MACE-MPA-0 (machine-learned potential) run on TiSiC2 (P3m1), +1.6% biaxial strain in the (11-20) plane, other dimensions held finished: strain energy Es = 6.513 meV/atom, average in-plane normal stress (+ tensile, − compressive) = 5.545 GPa
GGA-PBEsol run on In3GaS4, 2D form (remark: doubtful) finished: E_vac − E_CBM = 4.52 eV
GGA-PBEsol run on InSe, sheet finished: calculated energy band gap = 1.35 eV
r²SCAN run on sinoite (disilicon dinitride oxide) finished: average volume per atom = 11.9 Å^3/atom [measured: volume 11.76 Å³/atom (diffraction)]
PBE+D3(BJ) run on TaPtS4 (P2/m) finished: crystallographic density Dx = 7.316 g cm⁻³, mean distance to the closest neighbouring atom = 2.425 Å, a-axis lattice constant = 5.487 Å, b lattice parameter = 3.495 Å, cell parameter along the c axis = 5.970 Å, conventional unit cell angle β = 90.47 deg
rev-vdW-DF2 run on iron(II) iodide (FeI2) (P-3m1, No. 164) finished: N(E) within ~0.2 eV of EF = 1.105 states/eV per atom, mean Fermi speed = 1.000 10⁵ m/s, spin polarisation of the electronic states near the Fermi level = -96.89 %, largest on-site spin moment = 3.360 Bohr magnetons [measured: ordered moment 3.7 μB (CdI2 type, for Fe)]
r²SCAN run on Zr3Ag (Pm-3m, No. 221), -1.5% biaxial strain in the (001) plane (remark: without LO-TO splitting) finished: highest Γ-point phonon frequency = 193 cm-1
GGA-PBE run on GaAlNSb (Pmm2, No. 25) finished: average volume per atom = 19.0 Å^3/atom
SevenNet-0 (machine-learned potential) run on C40 chromium disilicide, -1.5% biaxial strain in the (0001) plane (remark: without LO-TO splitting) finished: highest Γ-point phonon frequency = 354 cm-1 [measured: unstrained CrSi2 (P6422): highest zone-centre phonon 456 cm⁻¹ (single crystal, 295 K, circularly polarised Raman)]
GW (G0W0 from PBEsol) run on Sc3GaAl2N6 (Cm, No. 8) finished: calculated minimum vertical band gap = 4.161 eV
GGA-PBEsol run on MnNiTi2O6 (R3) (remark: not the ground state; doubtful) finished: magnetic moment per atom = 0.69 μB per atom
rev-vdW-DF2 run on PbAl2Te4 (I422, No. 97) finished: average volume per atom = 33.3 Å^3/atom
HSE run on Cd2SSe (P-6m2), -1.2% biaxial strain in the (0001) plane finished: calculated energy band gap = 0.67 eV
SevenNet-l3i5 (machine-learned potential) run on zirconia (ZrO2) (P42/nmc, No. 137), +1.2% biaxial strain in the (001) plane finished: average volume per atom = 12.0 Å^3/atom [measured: unstrained ZrO2 (P42/nmc): volume 11.13 Å³/atom (diffraction)]
r²SCAN+rVV10 run on NbWS2Se2, 2D form, -0.75% biaxial strain in its plane (remark: doubtful) finished: electron work function = 5.93 eV
SCAN run on CoFeN2 (P-4m2, No. 115), +2.4% biaxial strain in the (001) plane finished: N(E) within ~0.2 eV of EF = 0.649 states/eV per atom, mean Fermi speed = 3.217 10⁵ m/s
GGA-PBEsol run on SRO (SrRuO3) (I4/mcm, No. 140), +2.25% biaxial strain in the (001) plane finished: a-axis lattice constant = 5.612 Å, cell parameter along the c axis = 7.664 Å, crystallographic density Dx = 6.513 g cm⁻³, mean distance to the closest neighbouring atom = 2.075 Å, shortest Ru–X distance (X in the first shell) = 1.916 Å, largest Ru–ligand distance in the first coordination shell = 2.017 Å [measured: unstrained SrRuO3 (orthorhombic, Pnma): density 6.484 g/cm³]
DFT-LDA run on ZrTi3Si4 (Pm, No. 6), -0.5% biaxial strain in the (001) plane finished: average volume per atom = 14.8 Å^3/atom
PBE+D3(BJ) run on Sn2S3Se (P3m1, No. 156) finished: a-axis lattice constant = 3.706 Å, cell parameter along the c axis = 11.68 Å, crystallographic density Dx = 4.930 g cm⁻³, mean distance to the closest neighbouring atom = 2.609 Å, shortest S–X distance (X in the first shell) = 2.590 Å, largest S–ligand distance in the first coordination shell = 2.597 Å
r²SCAN run on L12 Pt3Fe (remark: not the ground state) finished: θD from elastic constants = 302.2 K
HSE06@PBE run on wurtzite silicon carbide, at 12 GPa, started as wurtzite finished: calculated minimum vertical band gap = 5.195 eV [measured: SiC (cubic, F-43m) at ambient pressure: smallest direct gap 6.0 eV (300 K)]
GGA-PBEsol run on PtNi3Si4 (R3) finished: a-axis lattice constant = 6.502 Å, cell parameter along the c axis = 7.917 Å, crystallographic density Dx = 8.308 g cm⁻³, mean distance to the closest neighbouring atom = 2.366 Å, shortest Pt–X distance (X in the first shell) = 2.477 Å, largest Pt–ligand distance in the first coordination shell = 2.841 Å
GGA-PBE run on Cr3SiO8 (Pmmm, No. 47), +2.4% uniaxial strain along [001], other dimensions held finished: mean distance to the closest neighbouring atom = 1.872 Å, shortest O–X distance (X in the first shell) = 1.841 Å, largest O–ligand distance in the first coordination shell = 2.036 Å
PET-OMat-S (machine-learned potential) run on MgLa2Ge2 (P4/mbm, No. 127) finished: average volume per atom = 26.2 Å^3/atom
CHGNet 0.3.0+D3(BJ) (machine-learned potential) run on indium monotelluride (InTe) (P63/mmc, No. 194), +0.8% uniaxial strain along [11-20] finished: strain energy Es = 0.005 meV/atom, tension-positive uniaxial stress = 0.005 GPa
SevenNet-l3i5 (machine-learned potential) run on GaY3N4 (P-43m) finished: lowest Γ-point phonon frequency excluding acoustic modes (imaginary reported as negative) = 141.4 cm-1
PBE+D3(BJ) run on InGaSSe (P-6m2, No. 187), -2% biaxial strain in the (0001) plane finished: average volume per atom = 24.4 Å^3/atom
GGA-PBE run on Pb3Hf2O7 (I4/mmm, No. 139) finished: directionally averaged hole effective mass (harmonic mean) = 0.549 m0
r²SCAN run on CuAu-type copper indium diselenide, +3% uniaxial strain along [001] finished: lowest Γ-point phonon frequency excluding acoustic modes (imaginary reported as negative) = 43.36 cm-1
GGA-PBE run on dibarium nitride (Ba2N) (R-3m, No. 166), at 1 GPa finished: average volume per atom = 33.7 Å^3/atom [measured: Ba2N (R-3m) at ambient pressure: volume 35.03 Å³/atom (293 K, diffraction)]
GGA-PBE run on GeSi2N4 (Cc) (remark: doubtful) finished: directionally averaged hole effective mass (harmonic mean) = 1.429 m0
GGA-PBE run on YScIn2N4 (Fmmm, No. 69), -1.5% uniaxial strain along [010] finished: conduction-band effective mass = 0.19 m0